caesium hexafluoromanganate(IV) (Cs2MnF6) in No. 164 by r2SCAN (remark: doubtful) → hole effective mass m_h* harmonically averaged over directions 7.347 mₑ
Ca3RuFe2O9 in P4/mmm by SevenNet-0 (machine-learned potential) → lowest zone-centre optic mode frequency (negative when imaginary) -47.30 cm-1
ZrTiSnS6 in R3, +1% biaxial strain in the (0001) plane by HSE12s → computed lowest direct bandgap 1.816 eV
cobalt disilicide (CoSi2) in No. 12 by OFR2 → mean atomic volume 12 Å³ per atom [observed: CoSi2 (Fm-3m): volume = 12.87 Å³/atom (diffraction)]
Na3ScCl6 in No. 146, constrained to the Na3LuCl6 lattice by SCAN → computed lowest direct bandgap 4.672 eV
Tl5HF4 in No. 12 by LDA → computed bandgap energy 0.8 eV
MgAgZn2Se4 in No. 40 by r2SCAN+SOC (remark: doubtful: it includes the strain energy of another functional's geometry) → energy relative to the I-42m ordering -12.60 meV/atom
CF2OS in P21/c by HSE06+BSE → E_b^exc of the direct-exciton ground state 3.637 eV